Ti$_4$PtNi$_3$Si$_4$ (#6) by PBEsol -> near-Fermi-level density of states (DOS, window half-width ≈ 0.4 eV) 0.507 states/eV per atom
ordered ScIn$_{0.5}$Ga$_{0.5}$Al$_2$O$_6$ (#1) by revPBE -> theoretical E$_g$ 3.73 eV
TaWCSi (P-1), neutral Ta vacancy (16-fold site), under +1.2% of biaxial strain in the (001) plane (on the ordered crystal's own axes), 24-atom cell, from the pure elements by PET-OMAD-S (machine-learned potential) -> E$_f$ 1.45 eV
PbSiGe$_2$(100) surface (#31), 6.3 Å film by PBE -> nearest-neighbor distance averaged over all atoms 2.506 angstrom, distance between the top and bottom atomic planes of the slab 5.194 angstrom, shortest interatomic distance 2.403 angstrom
ZnInAl3 (P-1) by PBEsol -> average distance from In to its 12 nearest neighbors 2.998 angstrom
HfTaNb$_2$N$_4$(11-20) surface (#156), 4.5 Å film by PBE -> nearest-neighbor distance averaged over all atoms 2.036 angstrom, distance between the top and bottom atomic planes of the slab 3.041 angstrom, shortest interatomic distance 1.963 angstrom
ordered BiSbS$_{1.5}$Te$_{1.5}$(010) surface (#8), 6.2 Å film by PBE (remark: doubtful: the cell's symmetry or starting geometry may have kept it from a lower structure) -> ionization potential 4.64 eV
matlockite-type CaHBr, 2D sheet, 3 layers by LDA -> E$_{vac}$ − E$_{CBM}$ 3.06 eV
rocksalt SnSe(001) surface (#225), 9.1 Å film by r²SCAN -> ionization potential 4.29 eV [measured: SnSe (orthorhombic (GeS-type, Pnma)): ionisation energy = 4.92 eV ((100) face, XPS secondary cut-off)]
TaNb$_2$HfC$_3$(11-20) surface (#160), 4.8 Å film by PBE -> E$_{surf}$ 2.98 J m-2
ordered Sb$_2$Se$_{1.5}$Te$_{1.5}$ (#12) by PBE -> formation enthalpy -0.18 eV atom⁻¹
Ti$_2$Nb$_2$C$_3$N (#139) by LDA -> formation enthalpy -1.09 eV atom⁻¹